First-principles data

| Compound | Space group | System | Functional | Volume [Å³/atom] | experiment |
|---|---|---|---|---|---|
| HfTiAg | I4mm, No. 107 | - | MACE-MPA-0 (machine-learned potential) | 19.0 | - |
| Ti4VIn3 | I4/mmm, No. 139 | +3% uniaxial strain along [100] | SG4 | 17.7 | - |
| ordered CuGa0.5Al0.5S2 | Fmm2, No. 42 | - | MACE-MPA-0 (machine-learned potential) | 19.0 | - |
| AlVNb2O8 | Cm, No. 8 | spins alternating (010) planes | DFT (PBEsol) | 12.1 | - |
| ZnTa4In5 | P4/mmm, No. 123 | - | vdW-DF3-opt2 | 19.4 | - |
| ScAgV2O7 | C2, No. 5 | - | DFT (r2SCAN) | 13.7 | - |
| silica | I4_1/amd, No. 141 | +0.5% uniaxial strain along [100] | non-SCC DFTB (tight binding) | 19.0 | unstrained SiO2 (P3221): volume 12.56 Å³/atom (diffraction) |
| C9H6AuClN3PS3 | P-1, No. 2 | at 4 GPa | PET-OMat-S+D3(BJ) (machine-learned potential) | 11.6 | C9H6AuClN3PS3 (P-1) at ambient pressure: volume 14.09 Å³/atom (100 K, diffraction) |
| KCdCrBr6 | P312 | - | SevenNet-l3i5 (machine-learned potential) | 34.6 | - |
| Fe6Al2O | Fm-3m, No. 225 | - | PET-OMat-S (machine-learned potential) | 14.1 | - |
| LaAuSbBi | Pmm2, No. 25 | -2% uniaxial strain along [001] | DFT (PBEsol) | 26.0 | - |
| Pd5SnPb | P4/mmm, No. 123 | - | DFT (r2SCAN) | 17.9 | - |